Computed values

[DFT (PBEsol)] CrHfF6 in I4/mmm, at 9 GPa: V/N = 15.4 Å³/atom
[PET-OMat-S (machine-learned potential)] Pu4BiSb3 in Pm-3m: G_Hill = 28.21 GPa, Hill-averaged Young's modulus = 70.93 GPa, stiffness matrix element C11 = 142.0 GPa, stiffness matrix element C12 = 2.00 GPa, stiffness matrix element C44 = 13.70 GPa, νH = 0.257
[PBEsol+SOC] intermetallic Ti2VAu in P4/mmm: computed Eg = 0.00 eV
[DFT (PBEsol)] PbSiO3 in P2/c: ρ_calc = 6.321 g/cm³, average nearest-neighbor distance ⟨dNN⟩ = 1.762 angstrom, lattice parameter a = 11.20 angstrom, unit-cell parameter b = 7.050 angstrom, cell parameter along the c axis = 12.99 angstrom, interaxial angle β in the conventional cell = 119.5 deg; vs experimental value: density 6.49 g/cm³ (alamosite, monoclinic), a = 11.195, b = 7.037 Å (single crystal, single-crystal X-ray diffraction, on the paper's own axes)
[DFT (PBEsol)] CsIrF6 (cesium iridium fluoride) in R-3m: degree of spin polarisation around EF = -100 %, maximum local spin moment = 1.234 Bohr magnetons
[DFT (PBEsol)] intermetallic LaCuGa3 in I4mm, +2% uniaxial deformation along [110], cell otherwise fixed (remark: doubtful): uniaxial stress (+ tensile, − compressive) = 2.982 GPa
[DFT (PBEsol)] intermetallic Ba3Sc2Bi4 in C2/m, +1.5% equibiaxial strain in (100), other strain components zero: E_strain = 2.972 meV/atom, average in-plane normal stress (+ tensile, − compressive) = 0.910 GPa
[hybrid DFT (HSE06)] Cd7Se3Te4 in R3m, +3.6% shear, axes [1-100] and [0001]: computed Eg = 1.01 eV
[MVS] La2YIn3Te6 (lanthanum yttrium indium telluride) in C2/m: directional harmonic mean hole mass ⟨1/mh*⟩⁻¹ = 0.222 m0
[PET-OMAD-S (machine-learned potential)] Nb3MoAs6 (niobium molybdenum arsenide) in Cm, at a pressure of 3 GPa: V/N = 17.6 Å³/atom
[GLLB-SC] SnO (tin oxide) in Cmce, at a pressure of 4 GPa: conduction-band effective mass = 0.28 m0
[HSEsol] Rb2CsAsO4 in I-42m: computed Eg = 4.98 eV